DFT results

Compound & Space group & System & Functional & Remark & Result & measured \\
\hline
ordered Zr$_{0.8}$Ti$_{0.2}$N & C2/m & (31$\bar{2}$)-oriented surface & r2SCAN & - & surface energy per unit area 1.53 J/m2 & - \\
CsB5O8 & Pnma & - & HSE06 & - & average volume per atom 11.8 Å3/atom & CsB5O8 (Pbca): volume 14.02 Å³/atom (diffraction) \\
CaHfAs2 & R-3m & - & r2SCAN & - & net magnetization 0.00 μ_B/atom & - \\
Hf$_3$Si$_2$ & P4/mbm & (211)-oriented surface & PBEsol & - & surface energy per unit area 2.21 J/m2 & - \\
Sc$_{16}$CrGe$_{15}$O$_{56}$ & R$\bar{3}$m & - & r2SCAN & the magnetic order is undecided & maximum on-site magnetic moment 1.66 Bohr magnetons; saturation magnetic polarisation J$_s$ 0.03 T & - \\
Mn11Sb8 & Pmn21 & (011) surface & r2SCAN & perhaps lowered by a distortion & surface energy per unit area 0.59 J/m2 & - \\
Ga$_2$AlAsTe$_3$ & Cm & - & HSE06 & - & computed bandgap energy 1.26 eV & - \\
Sb$_3$O$_4$F & P2$_1$/c & (001)-oriented surface & r²SCAN+rVV10 & - & surface energy per unit area 0.14 J/m2 & - \\